DFT results

| formula | symmetry | case | method | atomic volume [Å³ per atom] | measured |
|---|---|---|---|---|---|
| cesium rubidium rhodium fluoride (Cs2RbRhF6) | R-3, #148 | - | GGA-PBEsol | 19.4 | - |
| sodium lithium magnesium telluride (NaLiMgTe2) | P3m1, #156 | - | r²SCAN | 28.1 | - |
| ordered Cs0.5K0.5HS | Pm, #6 | +2% biaxial strain parallel to (100) | optB88-vdW | 27.3 | - |
| vanadium sulfide (V3S2) | I4/mmm, #139 | - | SCAN+rVV10 | 14.5 | - |
| Y3PdAg2 | P-3m1 | - | LAK | 24.4 | - |
| RuSn intermetallic | P2_13, #198 | - | GGA-PBEsol | 16.9 | - |
| Ru3Ir intermetallic | P6_3/mmc, #194 | - | MS2 | 13.6 | - |
| WAl5 intermetallic | R32, #155 | uniaxially strained by +1.2% along [1-100] | HSE06 | 15.3 | - |
| ordered AuGaS0.5Se1.5 | C2, #5 | - | GGA-PBEsol | 22.8 | - |
| tetragonal perovskite SnSrO3 | - | - | MACE-MPA-0 (machine-learned potential) | 13.7 | SnSrO3 (Pnma): volume 13.13 Å³/atom (diffraction) |
| magnesium mercury sulfide (MgHg2S3) | P3m1, #156 | - | HSE06 | 24.9 | - |
| ordered Mo0.5W0.5GeSi | Cmmm, #65 | - | LAK | 14.5 | - |